HSE06 predicts that CaFeNiSi2 (I-4m2) (-1% biaxial strain in the (001) plane) (remark: doubtful: the average over energy may be far from the value at the Fermi level itself, and can even change the other way) has a density of states within about 0.2 eV of the Fermi energy of 0.235 states/eV per atom.

r2SCAN gives LaYFe₂CGe₂ (Cm, No. 8) (+0.5% uniaxial strain along [100]) a unit-cell parameter a of 10.95 angstrom, a lattice parameter b of 4.026 angstrom, a cell length c of 7.021 angstrom, a D_calc of 6.836 g/cm^3, an avg. NN distance rNN of 2.192 angstrom and a shortest La nearest-neighbour distance of 2.723 angstrom.

HSE06 predicts that PtNi₂CuGa₄ (P4mm, No. 99) (remark: without LO-TO splitting) has a highest-frequency Γ mode without LO–TO splitting of 222 cm⁻¹.

PET-OMat-S (machine-learned potential) gives Zr₂IrNi₃Si₄ (P-4m2, No. 115) (-0.5% biaxial strain in the (001) plane) a mean atomic volume of 14.1 Å³ per atom.

LDA predicts that CsKPb₂As₂ (P3m1, No. 156) has a calculated electronic band gap of 0.51 eV.

PBEsol+DMFT gives MnIrCoAl (P4/nmm, No. 129) a highest long-lived on-site d-electron moment in the paramagnetic (PM) phase of 3.612 μB and a max. d-shell μ_inst of 3.770 μB.

SCAN gives B1 SrO (+1% biaxial strain in the (110) plane) a mean atomic volume of 17.4 Å³ per atom. Experimentally, unstrained SrO (Fm-3m) has a volume of 17.19 Å³/atom (298 K, diffraction).

r2SCAN gives Co₂AgCu (I-4m2, No. 119) a D_calc of 9.443 g/cm^3, an avg. NN distance rNN of 2.482 angstrom, a unit-cell parameter a of 5.254 angstrom and a cell length c of 14.74 angstrom.